According to r2SCAN's bands fitted to HSE06's (with spin-orbit coupling), Ge2TeS2 in Cc, monoclinic has a band gap of the bands used, in HSE06 with spin-orbit coupling of 1.81 eV.

At the r²SCAN level, Ti8C3N4 in C2/m, monoclinic shows a formation energy of -1.50 eV per atom.

According to isotropic Eliashberg theory in r2SCAN, Zr3NbC in C2/m has a superconducting temperature by isotropic Eliashberg theory of 0.7 K.

At the LDA level, Co3Al2Si in P4/mmm, tetragonal (compare: elements) shows a volume in LDA of 10.65 Å³ per atom, a formation energy in LDA of -0.679 eV per atom and a largest moment on an atom in LDA of 0.31 μB.

According to r²SCAN, the Sc5ZrN4(100) surface in C2/m, monoclinic has a surface energy of 1.22 J/m².

At the r²SCAN level, pseudocubic Si3P4 in P-43m, cubic shows an electronic permittivity by r2SCAN of 11.55.

According to r2SCAN+DMFT at 600 K with no U on the anions and a fixed double counting, Sr2CoNiGe2N in Cm, monoclinic (double counting: fixed, bands: r2scan, kelvin: 600, wavelength: 5000) has a paramagnet's gap in DMFT's optics of 0.0 eV, a reflectance at 5000 nm by DMFT of 86 %, an absorption coefficient at 5000 nm by DMFT of 27.5 per μm, a weight of the conductivity under 0.5 eV by DMFT, as a share of the bands' of 95 %, a solar absorptance of a flat surface by DMFT of 47.9 % and a daylight transmittance of a metal's 10 nm film by DMFT of 40 %.

According to r2SCAN+U, perovskite YTiO3 in Pnma, orthorhombic has a shear modulus of 76 GPa and a Young's modulus of 202 GPa.

According to r²SCAN, Ba2ZnMoO6 in Fm-3m, cubic has an electronic permittivity by r2SCAN of 4.94.

At the r²SCAN level, cristobalite-type BPO4 in I-4, tetragonal shows a highest vibration at Γ, without the longitudinal shift of 1129 cm⁻¹, a share of the strongest infrared line between 770 and 1250 cm⁻¹ in the strength of all of 30 %, a strength of the strongest infrared line between 770 and 1250 cm⁻¹ of 1780 km/mol per formula unit and a strength per volume of all the infrared lines between 770 and 1250 cm⁻¹ of 77.99 km/mol per Å³.

According to r²SCAN, Pr2NiSn6 in Amm2 has a density of 7.46 g/cm³, an energy above competing phases of -4 meV/atom and a states at Fermi level of 0.27 per eV per atom.

According to r²SCAN, the Hf2Zn(001) surface in I4/mmm, tetragonal has a surface energy of 1.77 J/m².

According to r²SCAN, tetragonal perovskite BaTiO3 has an electronic permittivity by r2SCAN of 5.34. Measurements on BaTiO3 (P4mm) find an electronic permittivity of 5.76 (approximate, square of visible refractive index 2.4).

According to BSE on r2SCAN, MgGa2SiN4 in Pmn2_1, orthorhombic (element: N, site: N2) has a depth of the N K edge's first peak under the conduction band by the Bethe-Salpeter equation of -1.1 eV and a linear dichroism of the N K edge of 3.63 Mb.

At the r²SCAN level, Sc4AsTe3 in Pm-3m, cubic shows a volume of 24.2 Å³ per atom.

According to G0W0@PBEsol, Li2LaTa2O7 in I4/mmm, tetragonal (start: PBEsol) has a quasiparticle weight Z at the Fermi level by G0W0 from PBEsol of 0.548, a narrowing of the bands at the Fermi level by G0W0 from PBEsol of -84 % and an occupied bandwidth by G0W0 from PBEsol of 1.75 eV.

At the r²SCAN level, the Pd4Te(150) surface in Fdd2, orthorhombic shows a surface energy of 1.09 J/m².

At the r²SCAN level, NbP in I4_1md, tetragonal shows a free path beyond which half of the heat is carried at 300 K by the Boltzmann equation in r2SCAN of 144.6 nm, a share of the heat-carrying phonons' scattering that is by four-phonon collisions at 300 K by the Boltzmann equation in r2SCAN of 2.0 % and a rise in the lattice thermal conductivity in r2SCAN at 300 K with one isotope of each element of 0 %.

According to Meep, on r2SCAN with the gap of HSE06, CoRh2O4 in Fd-3m, cubic (gap: HSE06) has a mask's difference in best focus between two pitches of 15.4 nm and a contrast of the mask's dense lines of 100 %.

At the HSE06 with spin-orbit coupling where it matters, at 300 K level, BiSb3F20 in C2, monoclinic shows a density-of-states mass of the electrons in HSE06 of 2.25 mₑ.

According to r²SCAN, BaCaCoN2 in C2/m, monoclinic has a largest atomic moment of 1.62 μB, a magnetisation of 0.00 T and a lead of parallel spins over the best other order of -133 meV per magnetic atom.

According to HSE06+D3, Sn2Se3 in Pnma, orthorhombic has a magnetic moment of 0.00 μB per atom.

According to HSE, SrGa4O7 in C2/c has a volume of 14.3 Å³ per atom. As measured, it has a volume of 14.11 Å³/atom (diffraction).

According to r2SCAN+rVV10, for the best-conducting or the mean polarisation, NiP in Pbca (remark: above a zero of ε1 at 0.32 eV that is too damped to count) has an energy of the lowest plasmon for the best-conducting or the mean polarisation of 21.32 eV.

According to r²SCAN, the (112) surface of La2Pd4GaGe3 in P-4m2 has a work function of 3.77 eV.

At the r2SCAN+rVV10 level, MgCd2ZnSe4 in I-4 shows a formation energy of -0.93 eV per atom.

At the r²SCAN level, Cu2ZnSiSe2S2 in Pc, monoclinic shows a magnetic moment of 0.00 μB per atom.

At the r²SCAN level, Ba3CdNb2O9 in P-3m1, trigonal shows a shear modulus of 71 GPa and a Young's modulus of 182 GPa.

At the r²SCAN level, Hf4SiN2 in Cmcm, orthorhombic shows a bulk modulus of 201 GPa.

According to r2SCAN's bands fitted to HSE06's (with spin-orbit coupling), Bi3Se4Br in C2/m, monoclinic has a band gap of the bands used, in HSE06 with spin-orbit coupling of 1.00 eV.

According to Meep, on r2SCAN with the gap of HSE06, FeMoO4 in P-1, triclinic has a wire grid's extinction ratio at 365 nm of 5.5 dB and a wire grid's transmittance at 365 nm of 70 %.

At the r2SCAN+rVV10 level, ScInTe3 in R3m, rhombohedral shows a static dielectric constant of 14.7.